ZrTi2N3 in P-3m1 by rev-vdW-DF2 -> D(E) averaged from about 0.2 eV below to about 0.2 eV above E_F 0.367 states/eV per atom
ScIn3O6 in Cm by DFT-r2SCAN -> m_e* 0.27 m0
In5AlN4AsP in Cm by PET-MAD-S 1.6 (machine-learned potential) -> compression modulus 105 GPa
MgZnO2 in P-6m2, N_O (next to 3 Mg and 2 Zn), with 6.25% nitrogen by DFT-PBEsol -> total magnetization of the cell 0.916 Bohr magnetons, max. atomic spin moment m_s 0.274 Bohr magnetons
Ge2N2O(0 1 0) in Cmc2_1, slab thickness = 8.8 Å by PBE+D3(BJ) -> electron affinity (EA) 5.03 eV
FeNiSi4 in R-3m, (11-20) surface, 3.8 Å film by DFT-PBE (remark: doubtful) -> E_vac − E_F 4.62 eV
Ti2SiGe(1 0 0) in C2/m, slab thickness = 8.9 Å by WC -> D(E) averaged from about 0.2 eV below to about 0.2 eV above E_F 0.720 states/eV per atom
RuB2-type OsB2, B_i^×, osmium-rich, 24 atoms/cell by rSCAN (remark: doubtful: it includes the strain energy of another functional's geometry) -> E_f 4.22 eV
Sr2FeO3Cl in P4/nmm by DFT-PBEsol (remark: not the ground state) -> lattice parameter a 3.873 angstrom, c-axis length 14.27 angstrom, mass density 4.879 g cm⁻³, average nearest-neighbour interatomic distance 2.239 angstrom, shortest nearest-neighbor distance 1.901 angstrom; vs experiment: a = 3.924, c = 14.298 Å (diffraction)
NaBi, thin (110)-oriented layer, roughly 14 Å in thickness, a {100} face of the cubic parent, outermost sodium substituted with lithium by DFT (LDA) -> E_vac − E_F 3.86 eV
Ta2Nb2AsP3 in Cm by PET-OMat-S (machine-learned potential) -> compression modulus 193 GPa
In6AlP2As5 in P1, V_As^× (site 4 of 5), 28-atom host supercell, chemical potentials taken from the elemental phases by MACE-MPA-0+D3(BJ) (machine-learned potential) -> E_f 1.81 eV
Ta8C5 in R-3m by MACE-MPA-0 (machine-learned potential) -> Hill shear modulus 105.0 GPa, VRH Young's modulus 279.4 GPa, elastic stiffness c11 472.0 GPa, elastic stiffness c12 188.5 GPa, elastic stiffness c13 185.0 GPa, elastic stiffness c33 417.5 GPa
MnP-type NiSi in Pnma, (001) surface, 13.8 Å film by DFT-PBEsol -> D(E) averaged from about 0.2 eV below to about 0.2 eV above E_F 0.400 states/eV per atom
TaNbO5 in Pmm2, neutral O vacancy (site 2 of 7), 28-atom cell by DFT-PBEsol -> calculated maximum gap around the Fermi energy 2.226 eV, calculated energy separation between the highest filled and lowest empty states 0.000 eV
BiAlS3 in P3m1, ultrathin sheet, 2-layer slab by r2SCAN+D4 (remark: doubtful) -> IP 4.03 eV